First-principles data

Crystal	Symmetry	Method	Atomic volume [Å3/atom]	experiment
Si3O4	C2	r²SCAN	13	-
rhombohedral Ti<sub>3</sub>Sc<sub>3</sub>RbN<sub>7</sub>	R3m	r²SCAN	11	-
trigonal Hg<sub>2</sub>Ti<sub>9</sub>C<sub>6</sub>F<sub>4</sub>	P-31m	GGA-PBEsol	14	-
tetragonal Nb<sub>5</sub>Rb<sub>2</sub>O<sub>8</sub>	P4/mmm	r²SCAN	14	-
tetragonal BeMgSe<sub>2</sub>	I-42d	r²SCAN	21	-
orthorhombic Co<sub>2</sub>C	Pnnm	r²SCAN	9	volume 9.38 Å³/atom (diffraction)
IrGaGe	R-3m	GGA-PBEsol	17	-
rhombohedral CdMgSr<sub>3</sub>Sb<sub>2</sub>Te<sub>2</sub>	R3m	r2SCAN+rVV10	33	-
orthorhombic GaDyO<sub>3</sub>	Fddd	r²SCAN	12	-
triclinic Ga<sub>3</sub>FeZn<sub>8</sub>O<sub>9</sub>N<sub>3</sub>	P1	r²SCAN	12	-
tetragonal MoGa<sub>2</sub>O<sub>6</sub>	P4<sub>2</sub>/mnm	r2SCAN+rVV10	10	-
CeNi2Zn3	P6/mmm	r²SCAN	16	-